When MnPdO4 [C2/m] is calculated with vdW-DF2, the magnetic moment is 0.5 μB/atom.

When B2 TiCo [Pm-3m] is calculated with DFT (r2SCAN), the elastic constant C12 is 101.9 GPa, the elastic constant C44 is 89.17 GPa, the largest spin moment on one atom is 1.375 μB, the Poisson's ratio (Hill average) is 0.267, the longitudinal speed of sound in a polycrystal is 6.453 km/s and the transverse speed of sound in a polycrystal is 3.639 km/s. As measured, it has a C12 of 129 GPa (rectangular parallelepiped resonance) and a C44 of 68 GPa (rectangular parallelepiped resonance).

When Cu2CoLa6Ba3 [P-31m] (P-31m chemical order, 33% hetero-pairs) is calculated with hybrid DFT (HSE06), the density of states within about 0.4 eV of the Fermi level is 1.268 states/eV per atom.

When LaYFe2CSi2 [Cm] (-1.2% uniaxial strain along [010]) is calculated with DFT (PBEsol), the density of states within about 0.2 eV of the Fermi level is 0.468 states/eV per atom, the energy relative to the unstrained cell is 1.346 meV/atom and the uniaxial stress, positive in tension is -2.253 GPa.

We ran hybrid DFT (HSE06) on Al7GaP2As6 [Pm] (under biaxial strain of -2% in the (100) plane) and found that its volume is 22 Å³/atom.

When MoTiN2 [P63/mmc] (+1.5% shear, axes [1-100] and [0001]) is calculated with PET-OMat-S (machine-learned potential), the energy relative to the unstrained cell is 1.403 meV/atom and the shear stress is 3.017 GPa.

We ran SevenNet-l3i5 (machine-learned potential) on Pt5NiGe3 [Amm2] and found that its volume is 15 Å³/atom.

When Co2RhMgC [P4/mmm] is calculated with SevenNet-0 (machine-learned potential), the volume is 12 Å³/atom.

We ran DFT (LDA) on PtSnZrSe6 [P3m1] (under biaxial strain of +1% in the (0001) plane) and found that its volume is 23 Å³/atom.

When CuYO3 [R-3c] (under biaxial strain of +1.6% in the (0001) plane) is calculated with PBEsol+DMFT, the largest lasting moment of a d shell in the paramagnet is 0.125 μB, the largest instantaneous moment of a d shell is 0.944 μB and the mass enhancement of the quasiparticles is 1.342.

We ran PET-OMAD-S (machine-learned potential) on Ga6AsP5 [R3] and found that its volume is 20 Å³/atom.

We ran DFT (PBEsol) on AuGe4CdSb4 [P2] (at 3 GPa) and found that its lattice constant a is 6.123 Å, its lattice constant b is 6.258 Å, its lattice constant c is 6.631 Å, its density is 8.107 g/cm³, its mean distance to the nearest neighbour is 2.641 Å and its mean distance from the Cd site to its 8 nearest neighbours is 3.038 Å.